Computed values

At the PBEsol level, ordered KI0.5Br0.25Cl0.25 in No. 139 shows a mass density of 3.257 g/cm³, a mean NN distance of 3.517 Å, a cell length a of 8.104 Å, a lattice parameter c of 8.161 Å, an average distance from Br to its 8 nearest neighbors of 3.517 Å and an average distance from I to its 8 nearest neighbors of 3.517 Å.

At the PBE level, the neutral Al vacancy (VAl) (next to 1 Al and 3 S) in ordered AlSe0.5S0.5 in No. 31 (32-atom host supercell, chemical potentials taken from the elemental phases) shows a formation energy of 2.90 eV.

In experiments on Ni3Pb2S2 (R-3m), the volume is 17.51 Å³/atom (diffraction). According to r2SCAN, Ni3Pb2S2 in No. 166 has an atomic volume of 17.8 Å^3/atom.

According to PBE, ordered In0.5Ga1.5S3 in No. 146 has a cell length a of 6.327 Å and a lattice parameter c of 17.10 Å.

At the PBEsol level, a neutral N-on-P antisite defect (NP) in GaAlNP in No. 160 (simulation box of 52 atoms) shows an average outward breathing displacement of the defect's nearest neighbours of -0.281 Å and a maximum host-atom displacement of 0.299 Å.

Experiment gives NaI (Fm-3m) an electron affinity of 1.5 eV. At the PBE level, the (110) surface of NaI in Fm-3m (11.3 Å film) shows an E_vac − E_CBM of 2.34 eV.

At the PBE+D3 level, Br substituting for Cl in rock-salt NaCl in Fm-3m (1 in 16) (remark: doubtful: it includes the strain energy of another functional's geometry) shows a substitution energy E_sub of 0.39 eV.

According to PBEsol, ScGa3Al2N6 in No. 8 has a formation energy per atom of -1.05 eV/atom.

According to TPSS, a neutral Al-on-Ru antisite defect (AlRu) in B2 RuAl in No. 221 (simulation box of 32 atoms) has a density of states within about 0.4 eV of the Fermi energy of 0.619 states/eV per atom.

According to PBE+D4, ordered BiSbSe1.5Te1.5 in No. 6 has a minimum optical phonon frequency ω_min at the Γ point (imaginary modes negative) of 37.04 cm⁻¹.

In the lab, InP (F-43m) shows a surface energy of 0.86 J/m² (single crystal, (110) face, indentation bend fracture). At the revPBE level, the (110) rock-salt InP surface (7.7-Å-thick slab) shows a surface energy of 0.44 J/m^2.

At the r²SCAN+rVV10 level, the neutral Cr vacancy (VCr) (4-fold site) in LiCr3O8 in No. 58 (simulation box of 48 atoms) (remark: not the ground state) shows a net magnetic moment of the simulation cell (spin only) of 10 μB and a largest on-site spin moment of 2.283 μB.

According to LDA, a (100) film of TaTiSi2 (about 10 Å thick (on the ordered crystal's own axes), with Nb for the outermost Ti) has a work function Φ of 4.33 eV.

According to PBE, a P-for-Si substitution (PSi) (site 4 of 5) in ordered Sn0.375Si0.625 in No. 156 (1-in-20 replacement) (remark: doubtful: it includes the strain energy of another functional's geometry) has a substitution energy E_sub of -0.13 eV.

According to LDA, Li2F in No. 164 has a density of states within about 0.2 eV of the Fermi energy of 0.140 states/eV per atom.

Experimentally, SnO2 (cassiterite, P42/mnm) has a density of 7 g/cm³ (synthetic). According to r2SCAN, SnO2 in No. 154 has a cell length a of 5.255 Å, a lattice parameter c of 6.245 Å, a mass density of 5.027 g/cm³, a mean NN distance of 1.950 Å and a shortest nearest-neighbor distance of 1.950 Å.

At the rev-vdW-DF2 level, a Sb-for-Se substitution (SbSe) (site 1 of 4) in NbWMo2Se8 in No. 25 (1-in-16 replacement) shows a substitution energy E_sub of 1.90 eV.

At the PBE level, the (11-20) ordered Ga0.6Al0.4P0.8As0.2 surface in No. 160 (5.9-Å-thick slab) shows a mean NN distance of 2.371 Å, a slab thickness between the outermost nuclei of 4.585 Å and a shortest nearest-neighbor distance of 2.341 Å.

At the PBEsol level, the (110) surface of NiAg3 in P4/mmm (8.0 Å film) (remark: doubtful) shows a density of states within about 0.2 eV of the Fermi energy of 0.630 states/eV per atom.

According to PBEsol, the (11-20) Si3CGe2 surface in No. 156 (3.6-Å-thick slab) has an E_vac − E_CBM of 4.41 eV.

At the r²SCAN+rVV10 level, a neutral Mo-on-W antisite in MoWSi4 in Cmmm (36-atom cell, from the pure elements) (remark: doubtful: it includes the strain energy of another functional's geometry) shows a formation energy of -0.47 eV.

According to PBEsol, a neutral Hg vacancy (site 1 of 3) in CdHg5Te6 in P1 (24-atom cell) has an average outward breathing displacement of the defect's nearest neighbours of -0.224 Å and a maximum host-atom displacement of 0.855 Å.

As measured, the (110) surface of GaP (F-43m) has an electron affinity of 3.45 eV (single crystal, (110) face, cleaved surface, approximate preliminary value, photoemission). At the rSCAN level, the (110) surface of zinc-blende GaP in F-43m (9.6 Å film) shows an E_vac − E_CBM of 4.44 eV.

Experimentally, bulk Y2O3 (Ia-3) has a band gap of 5.6 eV (approximate value). At the PBE0@PBE level, the (010) Y2O3 surface in No. 56 (18.2-Å-thick slab) shows a theoretical minimum direct band gap of 4.286 eV.

At the PBEsol level, the (110) B1 NbC surface (6.3-Å-thick slab) shows a mean NN distance of 2.121 Å, a slab thickness between the outermost nuclei of 4.694 Å and a shortest nearest-neighbor distance of 2.076 Å.

Measurements on InSe (R3m) find a smallest direct gap of 1.35 eV (rhombohedral). According to HSE06+D3(BJ), InSe in No. 160 has a theoretical minimum direct band gap of 1.053 eV.

According to r²SCAN+rVV10, the (110) ordered Sc0.5In0.5N surface in No. 123 (11.4-Å-thick slab) has an IP of 3.90 eV.

At the SevenNet-l3i5+D3(BJ) (machine-learned potential) level, a neutral P-on-Al antisite defect (PAl) in B3 AlP (P-rich case, periodic cell with 54 atoms) shows a formation energy of 0.89 eV.

According to PBE+D3(BJ), an atomically thin sheet of PdTa2S4Se2 in No. 8 (1-layer) (remark: doubtful) has a work function Φ of 5.30 eV.

At the r2SCAN level, the (110) surface of Ti2ZrCN2 in I4/mmm (8.8 Å film) shows a surface energy of 1.21 J/m^2.

As measured, bulk LiNbO3 (R3c) has a band gap of 4.0 eV (approximate value). According to r2SCAN, the (0001) surface of ilmenite-type LiNbO3 in R-3 (18.9 Å film) has a theoretical band gap E_g of 4.44 eV.

According to PBEsol, a Nb-for-Ta substitution (Nb_{Ta}) in TaVWN3 in No. 174 (25% Nb-doped) has a density of states within about 0.4 eV of the Fermi energy of 0.555 states/eV per atom.